With rev-vdW-DF2, we obtain for Ga1 In1 Se2 in P3m1 (uniaxial strain ε = +3% along [11-20]) an average transverse strain of -0.824 %. Calculations on ZrNb2H4 in I41/a with MS2 yield a calculated band gap Eg of 0.00 eV. With DFT-LDA, we obtain for Sc3LaC in Pm-3m a N(E) within ~0.2 eV of EF of 1.264 states/eV per atom. With GGA-PBEsol, we obtain for cubic spinel Mn3O4 in Fd-3m a N(E) within ~0.4 eV of EF of 0.669 states/eV per atom, a spin polarization near the Fermi level of 61.74 % and a maximum spin magnetic moment on a single atom of 3.972 μ_B. Experiment gives Mn3O4 (I41/amd) an ordered moment of 4.65 μB (for Mn, the largest, on the Mn²⁺ site, at 4.2 K, by neutron diffraction). With GGA-PBEsol, we obtain for TaNbAl6 in P4/mmm a N(E) within ~0.2 eV of EF of 0.542 states/eV per atom. Calculations on Pb3 Se4 Sn1 in Cmmm (+1.5% (001) biaxial strain) with GFN1-xTB (tight binding) yield an atomic volume of 25.4 Å³/atom. With PBE+D3(BJ), we obtain for Nb1 S7 Se1 W3 in Pm (uniaxially strained by +1.5% along [010], zero transverse strain) a strain energy per atom of 2.616 meV atom⁻¹ and a stress along the uniaxial loading direction (positive for tension) of 3.188 GPa. Calculations on B3 N4 Sb1 in Pmm2 with DFT-LDA yield a N(E) within ~0.2 eV of EF of 0.213 states/eV per atom. With PET-OMat-S (machine-learned potential), we obtain for Ba1 Cd4 Si4 Sr1 in Cm (+3% (001) biaxial strain) a strain energy per atom of 12.51 meV atom⁻¹ and an avg. in-plane stress (+ = tension) of 2.685 GPa. Calculations on Bi1 Fe3 Ga1 Mn3 in P-6m2 (uniaxial strain ε = -1% along [0001]) with GGA-PBE yield an average transverse strain of 0.279 %. With MS2, we obtain for Hf3 N5 V2 in R-3m (+3% equibiaxial strain in (0001), other strain components zero) a calculated band gap Eg of 0.00 eV. Calculations on half-Heusler TiCoAs in F-43m (at 5 GPa) with GW (G0W0@PBE) yield a calculated minimum direct band gap of 2.255 eV. With MACE-MPA-0 (machine-learned potential), we obtain for Au1 Th1 in Cmcm a GH of 15.26 GPa, a VRH-averaged elastic modulus E of 43.24 GPa, a ν (Hill average) of 0.417, a polycrystalline longitudinal elastic wave velocity vl of 2.816 km/s, a transverse wave speed cT in a polycrystalline solid of 1.064 km/s and a Debye temperature derived from elastic moduli of 120.7 K. With GGA-PBE, we obtain for Pb4 S1 Se3 in Imma (remark: doubtful: the gap is so narrow that the bands may be inverted) a reciprocal of the direction-averaged inverse hole effective mass of 0.103 m_0. With GGA-PBEsol, we obtain for Cd3 Ge3 Ni4 in P2/m (at 10 gigapascals) an atomic volume of 14.3 Å³/atom. Calculations on Heusler FeNi2Si in Fm-3m with GGA-PBEsol yield an a-axis lattice constant of 5.576 Å, a density of 7.713 g/cc and an average nearest-neighbor distance of 2.414 Å. Experimentally, it has a = 5.563 Å (X-ray diffraction). With GGA-PBEsol, we obtain for cubic Na3PS4 (uniaxial strain ε = +4.5% along [111]) (remark: without LO-TO splitting) a top zone-centre optical mode of 520 cm⁻¹. In the lab, unstrained Na3PS4 (P-421c) shows a highest zone-centre phonon of 570 cm⁻¹ (powder, 100 K, Raman). Calculations on Ge1 Ir1 in Pnma (-1% (001) biaxial strain) with r²SCAN yield a maximum distance from Ir to its first-shell neighbors of 3.205 Å and a perpendicular strain ε⊥ along the (001) normal of 1.138 %. With GGA-PBE, we obtain for Fe2 Mn1 in Cmmm an atomic volume of 11.2 Å³/atom. With GGA-PBEsol, we obtain for Mn2 Ni4 Pd1 Pt1 in Pmmm an atomic volume of 12.0 Å³/atom. With PET-OMAD-S (machine-learned potential), we obtain for Pb6 S3 Se1 Te2 in C2/m a bulk modulus of 47 GPa. Calculations on AlInGaN3 in I4mm (on the lattice of ScInGaN3) with DFT-LDA yield a calculated minimum direct band gap of 0.877 eV. With GGA-PBE, we obtain for MgZnO2 in P3m1 (+3% biaxial strain in the (0001) plane) an a-axis lattice constant of 3.399 Å, a lattice parameter c of 5.018 Å, a density of 4.025 g/cc, an average nearest-neighbor distance of 2.018 Å, a shortest Mg–X distance (X in the first shell) of 2.015 Å and a maximum distance from Mg to its first-shell neighbors of 2.020 Å. With TPSS, we obtain for Ca1 P2 Zn2 in P-3m1 (same cell size and shape as CaZn2As2) a calculated band gap Eg of 0.91 eV.